DFT results

## rhombohedral Pt12Ni6Mn (space group R-3, #148)
r2SCAN results
V/N: 14.0 Å^3/atom

## orthorhombic PaAg2F8 (space group Fmm2, #42)
r2SCAN results
V/N: 15.2 Å^3/atom

## orthorhombic Al2ScY2 (space group Immm, #71)
r2SCAN results
V/N: 25.3 Å^3/atom

## orthorhombic ZnBr2·2H2O (space group Immm, #71)
r2SCAN+rVV10 results
V/N: 15.1 Å^3/atom
expt.: volume = 15.95 Å³/atom (diffraction)

## Tl3CePm2S6 (space group C2/m)
r2SCAN+rVV10 results
V/N: 27.5 Å^3/atom

## RuIrF6 (space group P312)
r2SCAN results
V/N: 11.8 Å^3/atom

## trigonal PaNaRbBr6 (space group P-31c, #163)
r2SCAN+rVV10 results
V/N: 38.0 Å^3/atom

## orthorhombic SnAgCa (space group Imm2, #44)
r2SCAN results
V/N: 24.6 Å^3/atom

## monoclinic Ba4TeI4 (space group C2/m, #12)
r2SCAN+rVV10 results
V/N: 45.0 Å^3/atom

## orthorhombic PbLiClF2 (space group Cmcm, #63)
r2SCAN results
V/N: 17.7 Å^3/atom

## tetragonal Al3Ru4Cr (space group I4/mmm, #139)
r2SCAN results
V/N: 13.1 Å^3/atom

## In2USnCl8 (space group P-1)
r2SCAN+rVV10 results
V/N: 30.2 Å^3/atom

## Rh5Zn (space group C2/m)
r2SCAN results
V/N: 13.7 Å^3/atom

## orthorhombic Rb5AsS4F2 (space group Amm2, #38)
r2SCAN+rVV10 results
V/N: 30.8 Å^3/atom

## triclinic Mo2WTa2Ti4 (space group P-1, #2)
r2SCAN results
V/N: 16.6 Å^3/atom

## tetragonal Al2PdNi (space group P4/mmm, #123)
r2SCAN results
V/N: 13.1 Å^3/atom